Calculated properties

Task: estimate the LDA result for tetragonal RbKCdO2 (I4mm).
Answer: effective mass of electrons 0.61 mₑ

Q: What does PET-OMat-S+D3(BJ) (machine-learned potential) give for tetragonal Rb2TeCl4Br2 (I4/mmm) (remark: without LO-TO splitting)?
A: The highest optical phonon frequency at Γ is 271 cm^-1.

Task: estimate the LDA result for RbHg2AlTe4 (I222).
Answer: calculated direct gap E_g,dir 0.861 eV

Task: estimate the r2SCAN result for Co4Cu3 (I4/mmm) (on the lattice of Co4Pt3).
Answer: calculated band gap 0.00 eV

Q: What does MACE-MPA-0 (machine-learned potential) give for tetragonal Nb3WFe2 (P4/mmm)?
A: The heat of formation is -0.02 eV atom⁻¹.

Task: estimate the mBJ result for rhombohedral ordered ZnGa1.5Al0.5O4 (R-3m) (+5.4% shear deformation between [1-100] and [0001]).
Answer: calculated band gap 4.77 eV

Q: What does PET-OMat-S (machine-learned potential) give for VPt2Ge (I4/mmm) (remark: not the ground state)?
A: The lowest optical-branch frequency at the BZ center (negative for an imaginary mode) is 76.34 cm^-1.

Task: estimate the r2SCAN result for Ba2CoAuN (P4/mmm).
Answer: near-Fermi-level density of states (DOS, window half-width ≈ 0.2 eV) 0.447 states/eV per atom

Q: What does rVV10 give for monoclinic C34H24S2 (C2/c)?
A: The atomic volume is 9.8 Å^3/atom.
As measured, it has a volume of 10.10 Å³/atom (93 K, diffraction).

Q: What does HSE06 give for CoGe2 (P42/mnm)?
A: The atomic volume is 16.2 Å^3/atom.

Task: estimate the HSE03 result for orthorhombic NbW2Pt2Al4 (C222) (P = 4 GPa).
Answer: near-Fermi-level density of states (DOS, window half-width ≈ 0.2 eV) 0.501 states/eV per atom

Q: What does PET-OMat-S (machine-learned potential) give for hexagonal YAu3Si2 (P6/mmm)?
A: The heat of formation is -0.25 eV atom⁻¹.

Q: What does PBEsol give for monoclinic TiMo2NiSi4 (Pm)?
A: The theoretical density is 6.317 g cm⁻³, the average nearest-neighbor distance ⟨d_NN⟩ is 2.397 Å, the a-axis lattice constant is 4.789 Å, the lattice parameter b is 3.917 Å, the lattice parameter c is 5.844 Å and the conventional-cell β is 99.94 °.

Task: estimate the rev-vdW-DF2 result for rhombohedral Te3As4 (R-3m).
Answer: atomic volume 26.1 Å^3/atom

Task: estimate the r2SCAN+rVV10 result for tetragonal Zr3NbFe2 (P4/mmm).
Answer: heat of formation 0.06 eV atom⁻¹

Task: estimate the r2SCAN result for cubic Cu9In4 (P-43m) (P = 5 GPa).
Answer: near-Fermi-level density of states (DOS, window half-width ≈ 0.4 eV) 0.176 states/eV per atom